First-principles data

Tl4SeClF [P21/m] / r2SCAN+rVV10 / mean atomic volume 28.3 A^3/atom
ScAg2NaBr6 [R3] / r2SCAN+rVV10 / mean atomic volume 27.2 A^3/atom
YTa2Ge2 [I4/mmm] / r2SCAN / mean atomic volume 19.4 A^3/atom
Ba4SbOTe [Cmcm] / r2SCAN+rVV10 / mean atomic volume 35.6 A^3/atom
Ga3Ir4HfY2 [P-4m2] / r2SCAN / mean atomic volume 18.7 A^3/atom
La2Pd8B [Amm2] / r2SCAN / mean atomic volume 17.8 A^3/atom
Tl4OF2 [I-42m] / r2SCAN+rVV10 / mean atomic volume 22.5 A^3/atom
Ba2Ca5 [R-3m] / r2SCAN / mean atomic volume 48.2 A^3/atom
Zr5Au4Al [P4/mmm] / r2SCAN / mean atomic volume 19.5 A^3/atom
Ag3Pd6Sb [P21/m] / r2SCAN / mean atomic volume 16.3 A^3/atom
CoCs3Br5 [I4/mcm] / r2SCAN+U+rVV10 / mean atomic volume 37.7 A^3/atom; vs experiment: volume 37.39 Å³/atom (diffraction)
C16H16ClNO2S2 [Pc] / r2SCAN+rVV10 / mean atomic volume 9.8 A^3/atom
PdSrO2 [Cmme] / r2SCAN / mean atomic volume 14.2 A^3/atom
CeBa2NaSe4 [P2/m] / r2SCAN+rVV10 / mean atomic volume 31.5 A^3/atom
GaK3Cs6Sb4 [P63/mmc] / r2SCAN+rVV10 / mean atomic volume 42.3 A^3/atom; vs experiment: volume 42.82 Å³/atom (diffraction)
Al4Ga3Sr2Si [P-4m2] / r2SCAN / mean atomic volume 21.1 A^3/atom